Q: What does DFT-r2SCAN give for LaCo3Pd2 (Cmmm)?
A: The a-axis length is 5.517 Å, the b-axis lattice constant is 8.751 Å, the length of lattice vector c is 4.053 Å, the theoretical density is 8.969 g/cm^3, the ⟨dNN⟩ is 2.536 Å and the shortest Co–neighbor distance in the first coordination shell is 2.347 Å.

Q: What does DFT-r2SCAN give for Ti2RuSi2 (Immm)?
A: The a-axis length is 3.774 Å, the b-axis lattice constant is 5.090 Å, the length of lattice vector c is 7.633 Å, the theoretical density is 5.730 g/cm^3, the ⟨dNN⟩ is 2.454 Å and the shortest Ru–neighbor distance in the first coordination shell is 2.343 Å.

Task: estimate the r2SCAN+D3(BJ) result for 1T-HfSe2 (P-3m1).
Answer: a-axis length 3.751 Å, length of lattice vector c 6.207 Å, theoretical density 7.386 g/cm^3, ⟨dNN⟩ 2.667 Å and mean separation ⟨d⟩ between hafnium and its 6 closest neighbors 2.667 Å
When it is measured, a = 3.742, c = 6.153 Å (powder X-ray diffraction) and the density is 7.46 g/cm³.

Q: What does DFT-r2SCAN give for TiO₂(B) (C2/m) (+0.5% uniaxial deformation along [010])?
A: The a-axis length is 12.16 Å, the b-axis lattice constant is 3.752 Å, the length of lattice vector c is 6.552 Å, the theoretical density is 3.710 g/cm^3, the ⟨dNN⟩ is 1.853 Å and the shortest O–neighbor distance in the first coordination shell is 1.764 Å.
Experiment gives TiO2 (C2/m) a = 12.197, b = 3.754, c = 6.535 Å (on the paper's own axes). Experiment gives unstrained TiO2 (TiO2(B), monoclinic, C2/m) a density of 3.73 g/cm³.

Task: estimate the DFT-r2SCAN result for TeSe₃O₁₂ (P2).
Answer: a-axis length 4.605 Å, b-axis lattice constant 7.968 Å, length of lattice vector c 4.812 Å, theoretical density 5.235 g/cm^3, ⟨dNN⟩ 1.804 Å and interaxial angle β in the conventional cell 91.31 degrees

Q: What does DFT-r2SCAN give for ordered Mg₀.₅Zn₀.₅Se (P3m1) (-2% uniaxial deformation along [0001])?
A: The a-axis length is 4.124 Å, the length of lattice vector c is 6.588 Å, the theoretical density is 4.238 g/cm^3, the ⟨dNN⟩ is 2.477 Å, the shortest Zn–neighbor distance in the first coordination shell is 2.444 Å and the largest Zn–ligand distance in the first coordination shell is 2.494 Å.

Q: What does DFT-r2SCAN give for Zr3SiO8 (I-42m)?
A: The a-axis length is 4.966 Å, the length of lattice vector c is 10.46 Å, the theoretical density is 5.535 g/cm^3, the ⟨dNN⟩ is 1.887 Å and the mean separation ⟨d⟩ between zirconium and its 4 closest neighbors is 2.070 Å.

Q: What does DFT-HSE06 give for Bi₂CsF₇ (Cmmm)?
A: The a-axis length is 7.308 Å, the b-axis lattice constant is 11.97 Å, the length of lattice vector c is 4.554 Å, the theoretical density is 5.703 g/cm^3, the ⟨dNN⟩ is 2.400 Å and the shortest F–neighbor distance in the first coordination shell is 2.283 Å.

Q: What does DFT-r2SCAN give for B₅N₂As₃ (R3m) (external pressure of 3 GPa)?
A: The a-axis length is 3.103 Å, the length of lattice vector c is 37.48 Å, the theoretical density is 4.890 g/cm^3, the ⟨dNN⟩ is 1.773 Å and the average distance from the B site to its first coordination shell is 1.882 Å.

Q: What does DFT-r2SCAN give for W₃S₈O (Cmmm)?
A: The a-axis length is 9.103 Å, the b-axis lattice constant is 15.69 Å, the length of lattice vector c is 4.422 Å, the theoretical density is 4.334 g/cm^3, the ⟨dNN⟩ is 2.270 Å and the shortest O–neighbor distance in the first coordination shell is 2.211 Å.

Q: What does DFT-r2SCAN give for Si₄CGe₃ (P-4m2)?
A: The a-axis length is 3.701 Å, the length of lattice vector c is 10.58 Å, the theoretical density is 3.924 g/cm^3 and the ⟨dNN⟩ is 2.248 Å.

Task: estimate the DFT-r2SCAN result for InIr₇ (Fm-3m).
Answer: a-axis length 7.784 Å, theoretical density 20.57 g/cm^3 and ⟨dNN⟩ 2.752 Å

Q: What does DFT-r2SCAN give for chalcopyrite SnCdAs₂?
A: The a-axis length is 6.144 Å, the length of lattice vector c is 12.03 Å, the theoretical density is 5.574 g/cm^3, the ⟨dNN⟩ is 2.634 Å and the mean separation ⟨d⟩ between tin and its 4 closest neighbors is 2.626 Å.
Experiment gives SnCdAs2 (I-42d) a = 6.093 Å and a density of 5.72 g/cm³ (chalcopyrite).

Q: What does DFT-r2SCAN give for HfBaSb₂ (C2/m)?
A: The a-axis length is 7.562 Å, the b-axis lattice constant is 4.365 Å, the length of lattice vector c is 8.229 Å, the theoretical density is 7.184 g/cm^3, the ⟨dNN⟩ is 3.085 Å and the mean separation ⟨d⟩ between antimony and its 3 closest neighbors is 2.964 Å.

Task: estimate the r2SCAN+D3(BJ) result for TeSe₃O₈ (Ama2) (-2% uniaxial deformation along [010]).
Answer: a-axis length 5.137 Å, b-axis lattice constant 11.64 Å, length of lattice vector c 11.94 Å, theoretical density 4.580 g/cm^3, ⟨dNN⟩ 1.718 Å and shortest Se–neighbor distance in the first coordination shell 1.637 Å

Q: What does DFT-PBEsol give for AlBN₂ (P-4m2)?
A: The a-axis length is 2.795 Å, the length of lattice vector c is 4.128 Å, the theoretical density is 3.388 g/cm^3 and the ⟨dNN⟩ is 1.693 Å.

Task: estimate the DFT-r2SCAN result for Ga₅PAs₃Sb (Imm2).
Answer: a-axis length 4.043 Å, b-axis lattice constant 4.044 Å, length of lattice vector c 28.57 Å, theoretical density 5.161 g/cm^3 and ⟨dNN⟩ 2.459 Å

Task: estimate the DFT-r2SCAN result for Zn₄Cu₃Au (P4/mmm).
Answer: a-axis length 3.872 Å, length of lattice vector c 7.091 Å, theoretical density 10.14 g/cm^3 and ⟨dNN⟩ 2.592 Å

Task: estimate the r2SCAN+D3(BJ) result for Sn3S2Se4 (P-3m1).
Answer: a-axis length 3.770 Å, length of lattice vector c 18.40 Å, theoretical density 5.397 g/cm^3 and ⟨dNN⟩ 2.655 Å

Task: estimate the DFT-r2SCAN result for In₃Se₂S₂ (C2/m).
Answer: a-axis length 12.91 Å, b-axis lattice constant 3.886 Å, length of lattice vector c 6.771 Å, theoretical density 5.595 g/cm^3, ⟨dNN⟩ 2.686 Å and interaxial angle β in the conventional cell 98.23 degrees

Q: What does DFT-r2SCAN give for HfCo₂Si₂ (I4/mmm) ((110) plane strained biaxially by +2%)?
A: The a-axis length is 3.717 Å, the length of lattice vector c is 9.745 Å, the theoretical density is 8.701 g/cm^3, the ⟨dNN⟩ is 2.361 Å, the shortest Hf–neighbor distance in the first coordination shell is 2.847 Å and the largest Hf–ligand distance in the first coordination shell is 3.064 Å.

Task: estimate the DFT-r2SCAN result for LaBiO3 (R-3) (at 2 GPa).
Answer: a-axis length 6.294 Å, theoretical density 7.889 g/cm^3, ⟨dNN⟩ 2.230 Å and mean bond length between the La site and its 6 nearest neighbours 2.431 Å

Q: What does DFT-r2SCAN give for L10 CuAu (P4/mmm) (-1% uniaxial deformation along [110])?
A: The a-axis length is 2.823 Å, the length of lattice vector c is 3.637 Å, the theoretical density is 14.92 g/cm^3, the ⟨dNN⟩ is 2.693 Å, the shortest Au–neighbor distance in the first coordination shell is 2.693 Å and the largest Au–ligand distance in the first coordination shell is 2.823 Å.
Experiment gives unstrained CuAu (tetra-auricupride, P4/mmm) a density of 15.03 g/cm³. Experiment gives unstrained CuAu (P4/mmm) a = 2.8, c = 3.67 Å (diffraction).

Task: estimate the DFT-r2SCAN result for Li2MgZnSb2 (P-4m2).
Answer: a-axis length 4.590 Å, length of lattice vector c 6.497 Å, theoretical density 4.211 g/cm^3 and ⟨dNN⟩ 2.799 Å